## HfZrO4 [Cmmm]
PBEsol results
average volume per atom: 12.5 Å³ per atom

## ScCu2YO4 [P-3m1]
PET-OMat-S (machine-learned potential) results
average volume per atom: 14.3 Å³ per atom

## InGaAl4P2As4 [Cm], +1% biaxial strain in the (100) plane
GFN1-xTB (tight binding) results
average volume per atom: 22.6 Å³ per atom

## CdNbPt2 [P4/mmm]
M06-SX results
average volume per atom: 16.8 Å³ per atom

## PtRh2Ga [Cmmm]
HSE06 results
average volume per atom: 14.0 Å³ per atom

## hexagonal Laves phase Be2V
optPBE-vdW results
average volume per atom: 9.8 Å³ per atom

## Hf5BN4 [I4/m], at p = 1.5 GPa
BLYP results
average volume per atom: 12.5 Å³ per atom

## LaRhAl4Si2 [P4/mmm]
LDA results
average volume per atom: 17.5 Å³ per atom

## antiperovskite tetracobalt nitride, -1.5% (111) biaxial strain
r2SCAN+rVV10 results
average volume per atom: 10.0 Å³ per atom

## Hf2TaN2 [R-3m]
r2SCAN+rVV10 results
average volume per atom: 13.3 Å³ per atom

## LaIrGe3 [I4mm]
N12 results
average volume per atom: 19.2 Å³ per atom

## SrYAuSe3 [Cmcm]
HSE06 results
average volume per atom: 25.5 Å³ per atom

## ZnZrRh [P4/nmm]
PBEsol results
average volume per atom: 16.0 Å³ per atom

## thortveitite (scandium pyrosilicate), +1.2% (001) biaxial strain
MS1 results
average volume per atom: 11.9 Å³ per atom
experiment: unstrained Sc2Si2O7 (C2/m): volume 11.47 Å³/atom (diffraction)

## CdIn2GeSb4 [I-42m]
r2SCAN results
average volume per atom: 33.4 Å³ per atom

## LaZnAl [Imm2], -2% (001) biaxial strain
SevenNet-0 (machine-learned potential) results
average volume per atom: 23.3 Å³ per atom

## WC-type molybdenum monophosphide
MS2 results
average volume per atom: 14.4 Å³ per atom
experiment: volume 14.35 Å³/atom (diffraction)

## Ga3BP4 [Pmm2]
LDA results
average volume per atom: 17.3 Å³ per atom

## Cs3Au2I [Immm], [001] axis strained uniaxially by -3%
r2SCAN results
average volume per atom: 51.6 Å³ per atom

## V4SeS7 [R3m]
r2SCAN+D3(BJ) results
average volume per atom: 18.2 Å³ per atom

## Rb2HgBi [Cmcm]
r2SCAN+SOC results
average volume per atom: 41.7 Å³ per atom

## ZrRuCoSi2 [I-4m2]
SevenNet-0 (machine-learned potential) results
average volume per atom: 14.7 Å³ per atom

## Ca2AuGa [Fm-3m]
WC results
average volume per atom: 23.3 Å³ per atom

## γ-TiCu, +2.4% (100) biaxial strain
EAM (force field) results
average volume per atom: 15.0 Å³ per atom
experiment: unstrained TiCu (P4/nmm): volume 14.22 Å³/atom (diffraction)